Simulation summary

ordered Sn0.25Si0.75 in No. 160
functional: PET-OMAD-S (machine-learned potential)
G_Hill: 34.45 GPa
Young's modulus (Voigt–Reuss–Hill average): 88.72 GPa
single-crystal elastic constant C11: 120.3 GPa
single-crystal elastic constant C12: 45.76 GPa
single-crystal elastic constant C13: 40.70 GPa
single-crystal elastic constant C33: 131.5 GPa

magnesium germanium nitride in No. 160
functional: GGA-PBEsol
G_Hill: 69.64 GPa
Young's modulus (Voigt–Reuss–Hill average): 178.8 GPa
single-crystal elastic constant C11: 260.0 GPa
single-crystal elastic constant C12: 93.06 GPa
single-crystal elastic constant C13: 58.87 GPa

AlBP2 in No. 115, biaxial ε∥ = -1.5%, (110) plane
functional: GGA-PBEsol
G_Hill: 75.21 GPa
Young's modulus (Voigt–Reuss–Hill average): 187.6 GPa
total energy per atom referenced to zero strain: 4.892 meV/atom
average of the two in-plane principal stresses (tension taken as positive): -3.256 GPa
ν_VRH: 0.247

MgZnO2 in P4/mmm, -1.2% biaxial strain in the (001) plane
functional: GGA-PBEsol
G_Hill: 100.1 GPa
Young's modulus (Voigt–Reuss–Hill average): 254.3 GPa
single-crystal elastic constant C11: 346.1 GPa
single-crystal elastic constant C12: 108.5 GPa
single-crystal elastic constant C13: 123.6 GPa

zincblende zinc monoselenide
functional: GGA-PBEsol
G_Hill: 28.72 GPa
Young's modulus (Voigt–Reuss–Hill average): 75.24 GPa
single-crystal elastic constant C11: 89.63 GPa
single-crystal elastic constant C12: 54.07 GPa
single-crystal elastic constant C44: 39.62 GPa
observed: shear modulus = 29.1 GPa, Young's modulus = 75.4 GPa (polycrystal, ultrasonic pulse-echo overlap), C11 = 81 GPa (cubic ZnS structure), C12 = 48.8 GPa (cubic ZnS structure), C44 = 40.5 GPa (cubic)

PbSnTe2 in No. 123
functional: GGA-PBEsol
G_Hill: 29.27 GPa
Young's modulus (Voigt–Reuss–Hill average): 72.70 GPa
Γ-point frequency of the computational cell's topmost phonon branch: 92.03 cm⁻¹
formation energy referenced to the Fm-3m phases of PbTe and SnTe: 7.024 meV/atom
ν_VRH: 0.242
longitudinal wave velocity of the polycrystalline aggregate: 3.381 km/s

MoTaN in No. 156
functional: PET-OMat-S (machine-learned potential)
G_Hill: 77.68 GPa
Young's modulus (Voigt–Reuss–Hill average): 210.9 GPa
single-crystal elastic constant C11: 350.9 GPa
single-crystal elastic constant C12: 157.3 GPa
single-crystal elastic constant C13: 204.3 GPa
single-crystal elastic constant C33: 412.7 GPa

zincblende gallium(III) antimonide, biaxial ε∥ = +1.2%, (001) plane
functional: GGA-PBEsol
G_Hill: 30.68 GPa
Young's modulus (Voigt–Reuss–Hill average): 76.12 GPa
total energy per atom referenced to zero strain: 1.769 meV/atom
average of the two in-plane principal stresses (tension taken as positive): 0.936 GPa
ν_VRH: 0.241
longitudinal wave velocity of the polycrystalline aggregate: 4.040 km/s
observed: unstrained GaSb (F-43m): shear modulus = 34.2 GPa (isotropic average of measured elastic constants), longitudinal speed of sound = 4.3 km/s; unstrained GaSb (zincblende, F-43m): Young's modulus = 88 GPa (isotropic polycrystal average), Poisson's ratio = 0.31

2H-stannic sulfide, biaxial ε∥ = -0.8%, (0001) plane
functional: PBE+D3(BJ)
G_Hill: 23.73 GPa
Young's modulus (Voigt–Reuss–Hill average): 58.88 GPa
single-crystal elastic constant C11: 133.5 GPa
single-crystal elastic constant C12: 35.46 GPa
single-crystal elastic constant C13: 14.22 GPa

aluminium diboride in No. 191
functional: PET-OMAD-S (machine-learned potential)
G_Hill: 104.8 GPa
Young's modulus (Voigt–Reuss–Hill average): 264.6 GPa
single-crystal elastic constant C11: 564.4 GPa
single-crystal elastic constant C12: 97.27 GPa
single-crystal elastic constant C13: -0.44 GPa
single-crystal elastic constant C33: 394.0 GPa
observed: Young's modulus = 500 GPa (platelet)

Co2IrTa in No. 123
functional: SevenNet-l3i5 (machine-learned potential)
G_Hill: 68.98 GPa
Young's modulus (Voigt–Reuss–Hill average): 188.8 GPa
single-crystal elastic constant C11: 342.2 GPa
single-crystal elastic constant C12: 231.8 GPa
single-crystal elastic constant C13: 191.8 GPa
single-crystal elastic constant C33: 272.5 GPa

rocksalt hafnium monoboride in No. 225
functional: PET-OMAD-S (machine-learned potential)
G_Hill: 107.4 GPa
Young's modulus (Voigt–Reuss–Hill average): 268.2 GPa
single-crystal elastic constant C11: 412.6 GPa
single-crystal elastic constant C12: 60.34 GPa
single-crystal elastic constant C44: 76.27 GPa
ν_VRH: 0.248

germanium-I, biaxial ε∥ = +1.5%, (001) plane
functional: GGA-PBEsol
G_Hill: 46.44 GPa
Young's modulus (Voigt–Reuss–Hill average): 111.6 GPa
total energy per atom referenced to zero strain: 3.667 meV/atom
average of the two in-plane principal stresses (tension taken as positive): 1.752 GPa
ν_VRH: 0.202
longitudinal wave velocity of the polycrystalline aggregate: 4.891 km/s
observed: unstrained Ge (Fd-3m): shear modulus = 55 GPa (polycrystal, 298 K), Poisson's ratio = 0.28, longitudinal speed of sound = 5.32 km/s; unstrained Ge (cubic, Fd-3m): Young's modulus = 130.3 GPa (298 K)

fcc copper, at 3 gigapascals
functional: PET-OMAD-S (machine-learned potential)
G_Hill: 55.81 GPa
Young's modulus (Voigt–Reuss–Hill average): 150.5 GPa
single-crystal elastic constant C11: 201.9 GPa
single-crystal elastic constant C12: 147.5 GPa
single-crystal elastic constant C44: 89.89 GPa
ν_VRH: 0.348
observed: Cu (Fm-3m) at ambient pressure: shear modulus = 46 GPa (99.90% pure), C11 = 168 GPa (single crystal, 300 K); Cu (cubic, Fm-3m) at ambient pressure: C12 = 121.4 GPa (single crystal, 298 K); Cu (fcc, Fm-3m) at ambient pressure: Young's modulus = 130 GPa (298 K), C44 = 75.3 GPa (single crystal, 298 K), Poisson's ratio = 0.35

MgAu2Sc in No. 225
functional: PET-OMAD-S (machine-learned potential)
G_Hill: 38.47 GPa
Young's modulus (Voigt–Reuss–Hill average): 102.4 GPa
single-crystal elastic constant C11: 132.0 GPa
single-crystal elastic constant C12: 85.59 GPa
single-crystal elastic constant C44: 53.98 GPa
ν_VRH: 0.331

B1 zinc monoxide
functional: PET-OMAD-S (machine-learned potential)
G_Hill: 71.32 GPa
Young's modulus (Voigt–Reuss–Hill average): 188.0 GPa
energy relative to wurtzite: 111.2 meV/atom
ν_VRH: 0.318
longitudinal wave velocity of the polycrystalline aggregate: 6.195 km/s
aggregate shear-wave velocity VS: 3.202 km/s
observed: ZnO (P63mc): Young's modulus = 123 GPa (298 K, isotropic average from single-crystal elastic constants), transverse speed of sound = 2.72 km/s; ZnO (hexagonal, P63mc): shear modulus = 45 GPa (293 K, polycrystal average from single-crystal data); ZnO (wurtzite, P63mc): Poisson's ratio = 0.353 (Voigt average from measured single-crystal stiffnesses); ZnO (zincite, P63mc): longitudinal speed of sound = 6.4 km/s

ordered Hf0.5Zr0.5B in No. 123
functional: MACE-MPA-0 (machine-learned potential)
G_Hill: 80.96 GPa
Young's modulus (Voigt–Reuss–Hill average): 207.2 GPa
single-crystal elastic constant C11: 260.0 GPa
single-crystal elastic constant C12: 152.9 GPa
single-crystal elastic constant C13: 54.41 GPa
single-crystal elastic constant C33: 368.0 GPa

Mg2BaSb2 in No. 164
functional: GGA-PBEsol
G_Hill: 25.80 GPa
Young's modulus (Voigt–Reuss–Hill average): 63.59 GPa
single-crystal elastic constant C11: 75.11 GPa
single-crystal elastic constant C12: 23.31 GPa
single-crystal elastic constant C13: 22.94 GPa

MoNbTaC2 in No. 160
functional: PET-OMat-S (machine-learned potential)
G_Hill: 123.7 GPa
Young's modulus (Voigt–Reuss–Hill average): 321.1 GPa
single-crystal elastic constant C11: 459.3 GPa
single-crystal elastic constant C12: 145.5 GPa
single-crystal elastic constant C13: 188.0 GPa
single-crystal elastic constant C33: 426.5 GPa

In2PN in No. 160
functional: PET-OMAD-S (machine-learned potential)
G_Hill: 33.74 GPa
Young's modulus (Voigt–Reuss–Hill average): 89.44 GPa
single-crystal elastic constant C11: 133.3 GPa
single-crystal elastic constant C12: 55.46 GPa
single-crystal elastic constant C13: 56.37 GPa
single-crystal elastic constant C33: 170.5 GPa

copper indium disulfide in No. 166
functional: GGA-PBEsol
G_Hill: 12.62 GPa
Young's modulus (Voigt–Reuss–Hill average): 35.54 GPa
single-crystal elastic constant C11: 78.29 GPa
single-crystal elastic constant C12: 34.92 GPa
single-crystal elastic constant C13: 52.58 GPa

breithauptite (nickel monoantimonide)
functional: MACE-MPA-0 (machine-learned potential)
G_Hill: 57.28 GPa
Young's modulus (Voigt–Reuss–Hill average): 146.1 GPa
single-crystal elastic constant C11: 185.6 GPa
single-crystal elastic constant C12: 89.99 GPa
single-crystal elastic constant C13: 62.68 GPa
single-crystal elastic constant C33: 178.1 GPa

ordered Sc0.5In0.5N in No. 156
functional: GGA-PBEsol
G_Hill: 46.79 GPa
Young's modulus (Voigt–Reuss–Hill average): 126.2 GPa
single-crystal elastic constant C11: 224.6 GPa
single-crystal elastic constant C12: 124.3 GPa
single-crystal elastic constant C13: 106.9 GPa

Sn2NiAg in No. 164
functional: MACE-MPA-0 (machine-learned potential)
G_Hill: 29.35 GPa
Young's modulus (Voigt–Reuss–Hill average): 76.90 GPa
single-crystal elastic constant C11: 102.2 GPa
single-crystal elastic constant C12: 52.38 GPa
single-crystal elastic constant C13: 44.32 GPa
single-crystal elastic constant C33: 121.9 GPa